Calculated properties

Calculations on Al1 Mo1 N2 in P-3m1 with PBEsol yield a density of states within about 0.2 eV of the Fermi level of 0.284 states/eV per atom and a mean Fermi velocity of 6.288 10⁵ m/s.

Calculations on Hf4 N3 in C2/m with HSE06 yield a bulk modulus of 234 GPa.

In the lab, ZnS (4-layer polytype, P63mc) shows a volume of 19.81 Å³/atom (diffraction). Calculations on ZnS in P42/mnm with r2SCAN yield a volume of 21 Å³ per atom.

Calculations on ordered In0.5Ga0.5Se in P4_2/m with M06-SX yield an onset of strong absorption (10 per μm) of 2.823 eV, a reflectance at 589 nm of 19.05 %, a refractive index at 589 nm of 2.549, an extinction coefficient at 589 nm of 0.000, a refractive index at 193 nm of 1.887 and an extinction coefficient at 193 nm of 1.560.